Within PBE, Ru4GeSi3 (R3) (+4.5% biaxial strain in the (11-20) plane, other dimensions held) (remark: doubtful: the gap is so narrow that the bands may be crossed or inverted) is found to have a calculated minimum direct energy gap of 0.112 eV.

Sc₂F₃Cl₃ (#187) was studied in PBEsol (remark: doubtful), where its hole conductivity effective mass (directional harmonic mean) equals 2.199 m₀.

CsNiMo₂O₈ (#147) was studied in PBE+U, where its net magnetization equals 0.1 μB/atom.

Within MACE-MPA-0 (machine-learned potential), RhCo (#166) (+3.6% biaxial strain parallel to (11-20)) is found to have a volume of 14 Å3/atom.

Within PET-OMAD-S (machine-learned potential), MgLaTl (P-62m) (-0.8% uniaxial strain along [11-20]) is found to have a volume of 27 Å3/atom. Measurements on unstrained MgLaTl (P-62m) find a volume of 28.07 Å³/atom (diffraction).

LiCoPO₄ (#62) (+3% strain along [010], no Poisson relaxation) was studied in PBE, where its average nearest-neighbour interatomic distance equals 1.690 angstrom, its minimum first-shell coordination distance d_min of Co equals 1.988 angstrom and its longest Co–X distance (X = first-shell neighbor) equals 2.337 angstrom.

Pt2Si (I4/mmm) (+2.4% biaxial strain in the (110) plane, other dimensions held) was studied in PBE, where its electronic DOS in a window of about ±0.2 eV centered on the Fermi energy equals 0.262 states/eV per atom, its mean Fermi velocity ⟨vF⟩ equals 10.32 10⁵ m/s, its energy relative to the unstrained structure equals 25.76 meV atom⁻¹ and its average in-plane stress (σxx + σyy)/2 (tensile > 0) equals 10.21 GPa.

Within PBEsol, YScAlN₃ (#156) is found to have an E_f of -1.6 eV/atom.

Within PBEsol, Ga₂AlAs₃ (#44) (under uniaxial strain of +2% in the [010] direction) is found to have an a of 4.026 angstrom, a b-axis length of 12.31 angstrom, a cell parameter along the c axis of 5.627 angstrom, a mass density of 4.660 g/cm3, an average nearest-neighbour interatomic distance of 2.464 angstrom and a minimum first-shell coordination distance d_min of As of 2.459 angstrom.

Within LDA, Mn₂RuCo (#47) is found to have a volume of 11 Å3/atom.

Within PBE, rutile SnO2 (P42/mnm) is found to have a lowest ω_opt(Γ) (< 0 if imaginary) of 112.3 cm⁻¹.

Within PET-MAD-S 1.6 (machine-learned potential), a freestanding sheet of ordered Sn₀.₅Ge₀.₅Te (remark: doubtful: it relaxed to a cell whose proportions differ from the given one's by over 8%; without LO-TO splitting) is found to have a highest phonon wavenumber at q = 0 (without LO–TO splitting) of 184 cm⁻¹.